Computed values

- trigonal rubidium chromium vanadium chloride (RbCrVCl₆) (P312, #149): DFT-PBEsol B0 22 GPa
- tetragonal BrCsIRb (P4/mmm, #123): SevenNet-0 (machine-learned potential) B0 11 GPa
- tetragonal magnesium selenate (I4̄, #82): DFT-PBEsol B0 12 GPa
- Mg3Ir2RhGa3 (P-62m): PET-OMAD-S (machine-learned potential) B0 126 GPa
- cubic gold silver antimonide (AuAgSb) (F4̄3m, #216): PET-MAD-S 1.6 (machine-learned potential) B0 81 GPa
- trigonal rubidium sodium iridium bromide (Rb₂NaIrBr₆) (P3̄m1, #164): DFT-PBEsol B0 9 GPa
- hexagonal tantalum gallium aluminum carbide (Ta₄GaAlC₂) (P6̄m2, #187): DFT-PBEsol B0 208 GPa
- monoclinic lithium thallium chloride (LiTlCl₄) (C2/m, #12): rVV10 B0 20 GPa
- theta-TaN (P-6m2): DFT (LDA) B0 389 GPa [experiment: bulk modulus = 369 GPa (powder, synchrotron XRD in a diamond anvil cell to 41 GPa)]
- CrMnIrSi (F-43m): SevenNet-0 (machine-learned potential) B0 246 GPa
- cubic V-Rh-Ni compound V₆RhNi (Pm3̄, #200): DFT-HSE06 B0 237 GPa
- orthorhombic Al₃Ni₂SiTaTi (Pmm2, #25): DFT-PBEsol B0 156 GPa
- monoclinic Ba-Au-Ag compound Ba₄AuAg₂ (C2/m, #12): DFT-PBEsol B0 20 GPa
- monoclinic Sc-Ir-Co compound ScIr₂Co (C2/m, #12): PET-OMat-S (machine-learned potential) B0 212 GPa
- tetragonal Ta-Nb-In compound Ta₃Nb₃In₂ (I4mm, #107): DFT-r2SCAN B0 159 GPa
- tetragonal strontium zinc indium germanide (Sr₂Zn₃InGe₄) (P4̄m2, #115): PET-OMat-S (machine-learned potential) B0 50 GPa
- orthorhombic SeSn₂Te (Pmc2₁, #26): DFT-r2SCAN B0 21 GPa
- orthorhombic Mn-Pd-Pt-Zn compound MnPd₂Pt₂Zn₃ (Pmmm, #47): DFT-HSE06 B0 159 GPa
- orthorhombic yttrium scandium nitride (YSc₆N₇) (Immm, #71): SevenNet-0+D3(BJ) (machine-learned potential) B0 197 GPa
- trigonal potassium scandium tantalum oxide (K₃ScTa₂O₉) (P3̄m1, #164): HSE12s B0 158 GPa
- triclinic copper vanadium fluoride (CuV₂F₁₂) (P1̄, #2): PET-OMat-S+D3(BJ) (machine-learned potential) B0 19 GPa
- tetragonal hafnium germanate (I4₁/amd, #141): SevenNet-l3i5 (machine-learned potential) B0 203 GPa [experiment: HfGeO4 (I41/a): bulk modulus = 242 GPa (high-pressure angle-dispersive powder X-ray diffraction)]
- trigonal chromium niobium molybdenum nitride (Cr₂NbMoN₄) (P3m1, #156): DFT-PBEsol B0 360 GPa
- monoclinic tin bismuth indium selenide (Sn₂Bi₃InSe₈) (C2/m, #12): DFT-PBEsol B0 36 GPa